When InGa6N7 (No. 160) is calculated with DFT-r2SCAN, the average volume per atom is 12.0 Å³/atom.
When MnN (I4/mmm) (-2% biaxial strain in the (100) plane) is calculated with DFT-PBEsol, the density of states within about 0.4 eV of the Fermi energy is 0.592 states/eV per atom, the maximum local spin moment is 2.630 μB, the strain energy is 10.57 meV atom⁻¹ and the average in-plane stress (tensile positive) is -10.11 GPa. As measured, unstrained MnN (theta-MnN, tetragonally distorted NaCl type, I4/mmm) has an ordered moment of 3.3 μB (for Mn, 300 K, neutron powder diffraction).
When SrCoAl2 (No. 63) is calculated with MACE-MPA-0 (machine-learned potential) (remark: without LO-TO splitting), the highest phonon wavenumber at q = 0 (without LO–TO splitting) is 311 cm^-1.
When cubic antiperovskite Ca3GeO (+3% biaxial strain in the (001) plane) is calculated with DFT-HSE06, the calculated VBM–CBM gap is 0.30 eV. In experiments on unstrained Ca3GeO (Imma), the band gap is 0.8 eV (powder, diffuse reflectance).